Computed values

Calculations on FePtNi10 (space group C2/m) (-1.6% uniaxial strain along [010]) with r2SCAN (remark: without LO-TO splitting) yield a highest-frequency Γ mode without LO–TO splitting of 291 cm^-1. With HSE06, we obtain for Al2GaLa2Ge (space group P-6m2) (+0.5% (0001) biaxial strain) (remark: without LO-TO splitting) a highest-frequency Γ mode without LO–TO splitting of 346 cm^-1. Calculations on Ca2PF (space group Pmmn) (+3% (001) biaxial strain) with MACE-MPA-0 (machine-learned potential) (remark: without LO-TO splitting) yield a highest-frequency Γ mode without LO–TO splitting of 301 cm^-1. With r2SCAN, we obtain for VHf3P4 (space group P3m1) (at the lattice parameters of Hf3TiP4) (remark: without LO-TO splitting) a highest-frequency Γ mode without LO–TO splitting of 375 cm^-1. Calculations on FeK2GeTe4 (space group I-42m) (uniaxial [001] strain of -1%) with SevenNet-l3i5+D3(BJ) (machine-learned potential) (remark: without LO-TO splitting) yield a highest-frequency Γ mode without LO–TO splitting of 200 cm^-1. Calculations on IrLiK2Br6 (space group P-3m1) with PBEsol (remark: without LO-TO splitting) yield a highest-frequency Γ mode without LO–TO splitting of 274 cm^-1. With rVV10, we obtain for MoTiW2Te8 (space group P3m1) (remark: without LO-TO splitting) a highest-frequency Γ mode without LO–TO splitting of 268 cm^-1. With r2SCAN, we obtain for Sn4PbSe5 (space group R-3m) (remark: without LO-TO splitting) a highest-frequency Γ mode without LO–TO splitting of 158 cm^-1. Calculations on SnMgBr6 (space group R-3) (-1.5% (0001) biaxial strain) with PBEsol (remark: without LO-TO splitting) yield a highest-frequency Γ mode without LO–TO splitting of 228 cm^-1. Calculations on PtNi8La2Si (space group Immm) with r2SCAN (remark: without LO-TO splitting) yield a highest-frequency Γ mode without LO–TO splitting of 356 cm^-1. With PBEsol, we obtain for delafossite silver aluminate (space group R-3m) (under +1.5% shear between [0001] and [11-20]) (remark: without LO-TO splitting) a highest-frequency Γ mode without LO–TO splitting of 693 cm^-1. Experimentally, unstrained AgAlO2 (3-layer polytype, R-3m) has a highest zone-centre phonon of 711 cm⁻¹ (powder, Raman). With r²SCAN+D3(BJ), we obtain for Mo2TiSe6 (space group P3m1) (-1.5% (0001) biaxial strain) (remark: without LO-TO splitting) a highest-frequency Γ mode without LO–TO splitting of 357 cm^-1. With PET-OMat-S (machine-learned potential), we obtain for Zn2Mg2S3Te (space group Amm2) (remark: without LO-TO splitting) a highest-frequency Γ mode without LO–TO splitting of 369 cm^-1. Calculations on ZnAgPdSc (space group F-43m) with HSE06 (remark: without LO-TO splitting) yield a highest-frequency Γ mode without LO–TO splitting of 222 cm^-1. Calculations on SnMoW (space group I4/mmm) with r2SCAN (remark: without LO-TO splitting) yield a highest-frequency Γ mode without LO–TO splitting of 253 cm^-1. With r2SCAN, we obtain for K2TeBr6 (potassium hexabromotellurate) (space group I4/m) (remark: without LO-TO splitting) a highest-frequency Γ mode without LO–TO splitting of 190 cm^-1.